Calculated properties

Task: estimate the HSE06 result for Rb₃Sb₂Br₉ in P3̄m1.
Answer: calculated band gap 2.33 eV
In experiments on it, the optical gap is 2.48 eV (at an unstated temperature).

Task: estimate the r²SCAN+rVV10 result for Ba₂AuBi in I4/mmm.
Answer: magnetic moment 0.00 μB/atom

Q: What does r²SCAN give for SmCrSe₃ in Pnma?
A: The density is 6.77 g/cm³.

Task: estimate the r²SCAN result for V₃MoIr₂B₄ in Pmm2.
Answer: formation energy -0.65 eV/atom